Simulation summary

Crystal & Space group & Case & expt. & Functional & Remark & Result \\
\hline
B$_2$NSb & P$\bar{6}$m2 & - & - & rev-vdW-DF2 & doubtful & cell length c 6.428 Å \\
Fe$_6$CoNi$_5$ & P4/mmm & +3% biaxial strain in the (001) plane, other dimensions held & - & MACE-MPA-0 (machine-learned potential) & - & energy difference ΔE with respect to the unstrained lattice 21.11 meV/atom; average in-plane normal stress (+ tensile, − compressive) 9.120 GPa \\
ordered Ga$_{0.5}$Al$_{1.5}$BAs$_3$ & Cm & -0.5% biaxial strain in the (001) plane & - & revPBE & - & harmonic average of the effective mass of holes over crystal directions 0.219 mₑ \\
RuIr & P4/mmm & - & - & r2SCAN & - & DOS near E$_F$ (about ±0.2 eV) 0.882 states/eV per atom; mean magnitude of the group velocity on the Fermi surface 7.190 10⁵ m/s \\
SnWO$_5$ & I4mm & - & - & PBE & without LO-TO splitting & top zone-centre optical mode 990 1/cm \\
K2NiF4-type Ba$_2$RuO$_4$ & I4/mmm & -1% uniaxial strain along [100] & - & PBEsol & - & atomic volume 14.8 Å3/atom \\
Nb$_2$Ta$_3$Ru$_3$ & R$\bar{3}$m & at 3 GPa & - & PBE & - & DOS near E$_F$ (about ±0.2 eV) 0.976 states/eV per atom \\
CdPtCl6 & R-3m & - & - & rSCAN & - & calculated minimum direct energy gap 2.022 eV \\
ordered In$_{0.5}$Ga$_{0.5}$P & Pmn2$_1$ & -2.25% biaxial strain in the (001) plane, other dimensions held & - & r2SCAN & - & ε(0) 11.6 \\
TiWO$_5$ & Pm & -2.4% uniaxial strain along [001] & - & PBEsol & - & energy difference ΔE with respect to the unstrained lattice 4.215 meV/atom; σ$_{uniaxial}$ (tensile > 0) -4.554 GPa \\
calcium iodide & - & two-dimensional (2D) nanosheet & - & PBE & - & harmonic average of the effective mass of holes over crystal directions 0.609 mₑ \\
germanium difluoride & Fm$\bar{3}$m & - & GeF2 (P212121): volume 16.73 Å³/atom (diffraction) & rev-vdW-DF2 & - & atomic volume 13.8 Å3/atom \\
lithium hydrogen sulfide & Ama2 & +4.5% shear strain between [001] and [010] & - & HSE06 & - & calculated minimum direct energy gap 4.632 eV \\
CoCdGd$_{4}$S$_{8}$ & F$\bar{4}$3m & - & - & PBE+U & - & atomic volume 25.3 Å3/atom \\
InGa$_4$AlAs$_6$ & P3m1 & - & - & r2SCAN & - & formation energy -0.44 eV per atom \\
Hf3Ti3C4 & P3m1 & at 4 GPa & - & PBEsol & - & atomic volume 13.2 Å3/atom \\
TaWCN & P3m1 & - & - & PBE & - & density ρ 15.01 g/cm3; average nearest-neighbor distance ⟨d$_{NN}$⟩ 2.214 Å; a-axis length 2.925 Å; cell length c 5.832 Å; average W-site bond length (6 nearest neighbors) 2.214 Å \\
ordered In$_{0.5}$Ga$_{0.5}$P$_{0.5}$Sb$_{0.5}$ & R3m & - & - & HSE06 & - & calculated VBM–CBM gap 0.72 eV \\
FeCo9 & Amm2 & at 6 GPa & - & EAM (force field) & - & atomic volume 10.8 Å3/atom \\
ScBiAl$_2$O$_6$ & R3 & +1.6% uniaxial strain along [0001] & - & PBEsol & - & atomic volume 10.5 Å3/atom \\
LiMn$_2$O$_3$ & C2/c & - & - & PBEsol & not the ground state & formation energy -1.64 eV per atom \\
Sc$_3$Si$_2$N$_3$O$_4$ & I$\bar{4}$m2 & at 10 GPa & - & PBE0 & - & calculated minimum direct energy gap 4.327 eV \\
hcp potassium metal & P6$_3$/mmc & - & - & LDA & - & DOS near E$_F$ (about ±0.2 eV) 0.742 states/eV per atom; mean magnitude of the group velocity on the Fermi surface 7.793 10⁵ m/s \\
ordered Ta$_{0.4}$Nb$_{0.6}$N & R$\bar{3}$m & - & - & PBE & - & formation energy -0.91 eV per atom \\